First-principles data

With EAM (force field), we obtain for the Ni-Fe compound Ni3Fe [Pmmm] an atomic volume of 10.5 Å3/atom. Measurements on Ni3Fe (Pm-3m) find a volume of 11.14 Å³/atom (diffraction).

Calculations on the Ti-Fe-Cd compound TiFe2Cd [P4/mmm] with MACE-MPA-0 (machine-learned potential) yield an incompressibility of 125 GPa.

Calculations on the Mn-Cr-Ir compound MnCrIr2 [P2/m] with DFT-PBEsol yield a DOS within ~0.2 eV of EF of 0.817 states/eV per atom.

With PET-OMat-S (machine-learned potential), we obtain for TaRuNiSi3 [R3m] an atomic volume of 15.3 Å3/atom.

With DFT-PBEsol, we obtain for Ti3Ru3GeSi2 [P-62m] a min. optical phonon freq. at Γ (imag. as negative) of 70.61 cm-1.

With revTPSS, we obtain for GaB4P4Sb [Imm2] an optical reflectivity at a wavelength of 589 nm of 31.35 %, a real part of the complex refractive index at 589 nm of 3.543, an optical constant k at λ = 589 nm of 0.084, a real part of the complex refractive index at 193 nm of 1.810 and an optical constant k at λ = 193 nm of 3.288.

Calculations on PdSeBr [C2/m] (using the PdSBr cell parameters) with vdW-DF-cx yield a calculated band-gap energy of 0.54 eV.

With DFT-r2SCAN, we obtain for CuCdAlS3 [Cm] a lattice parameter a of 12.82 Å, a lattice parameter b of 3.835 Å, a lattice constant c of 5.531 Å, a density of 4.044 g cm⁻³, an average nearest-neighbor distance of 2.300 Å and a conventional unit-cell parameter β of 115.4 deg.

Calculations on the Hf-Au compound HfAu5 [Cmmm] with HSEsol yield a calculated band-gap energy of 0.00 eV.

Calculations on the Nb-Mo-Ag-Cu compound Nb2Mo2AgCu3 [P4mm] ((001) in-plane biaxial strain of +1.6%) with revTPSS yield a calculated band-gap energy of 0.00 eV.

With DFT-r2SCAN, we obtain for the Mo-Pt compound MoPt7 [P-6m2] a formation energy per atom of -0.09 eV per atom.

With DFT (LDA), we obtain for ScMnSi [P4/nmm] a formation energy per atom of -0.64 eV per atom.

With PET-OMat-S (machine-learned potential), we obtain for Zr3SnSi (zirconium tin silicide) [Cmmm] a formation energy per atom of -0.68 eV per atom.

Calculations on UMo6S8 (uranium molybdenum sulfide) [R-3] (+3% biaxial (10-10) strain at constant perpendicular cell length) with DFT-PBEsol yield an average nearest-neighbor distance of 2.446 Å, a shortest U nearest-neighbour distance of 2.846 Å and a largest U–ligand distance in the first coordination shell of 2.991 Å.

With DFT-HSE06, we obtain for AlGaS2Te [Pmm2] a largest Al–ligand distance in the first coordination shell of 2.563 Å.

With DFT-r2SCAN, we obtain for N-Nb2O5 ((001) in-plane biaxial strain of -3.6%) (remark: doubtful: the cell isn't fully relaxed) a calculated direct band gap of 2.687 eV. Measurements on unstrained Nb2O5 (orthorhombic T-phase, Pbam) find a band gap of 3.42 eV (powder, UV-vis spectroscopy).